Formula  Symmetry  Theory  Remark  Result  experimental value
LiAlS4  P21/c  time-dependent LDA  -  TDDFT principal electron energy-loss peak position 20.4 eV  -
hexagonal CsAgTe  P63/mmc, hexagonal  r2SCAN+rVV10  -  E_f -0.77 eV/atom  -
tetragonal LuCo2B2  I4/mmm, tetragonal  DFT-r2SCAN  -  r2SCAN square-wire resistivity ρ (w = 8 nm, T = 300 K) 21.5 μΩ·cm  -
hexagonal LaPtSb  P63mc, hexagonal  anisotropic Eliashberg theory in r2SCAN  -  r2SCAN superconducting critical temperature from the anisotropic Eliashberg equations 0.0 K  -
monoclinic RbAg3Nb4O12  Cm, monoclinic  DFT-HSE06  -  theoretical electronic band gap 3.52 eV  -
hexagonal CaYGa2Si2  P-6m2, hexagonal  DFT-r2SCAN  -  magnetic moment 0.00 μB/atom  -
monoclinic Li5B4C6  C2/m, monoclinic  r2SCAN+rVV10, from the Fermi surface  -  average unscreened plasma frequency 3.36 eV  -
3R-MoSe2  R3m  HSE06, on the structure from r2SCAN+rVV10, of the electrons alone, at long wavelengths  -  refractive index from the HSE06 hybrid functional 3.555; Δn (HSE06) 1.408  MoSe2 (P63/mmc): refractive index = 4.22; MoSe2 (layered, uniaxial, P63/mmc): size of the birefringence = 1.44 (at 1550 nm, optically negative, spectroscopic ellipsometry)
PbHgP2Se6  P-1  DFT-r2SCAN  without LO-TO splitting  top zone-centre optical mode 477 cm^-1  -
rhombohedral CaLu2Se4  R-3m, rhombohedral  HSE06+D3  -  magnetic moment 0.00 μB/atom  -
KLiTe  P4/nmm  r2SCAN+rVV10  -  min. optical phonon freq. (Γ point) 71 cm^-1; highest phonon frequency at Γ with the non-analytical term correction 349 cm^-1  -
orthorhombic SrHfF6  Cmme, orthorhombic  DFT-r2SCAN  -  E_f -4.18 eV/atom  -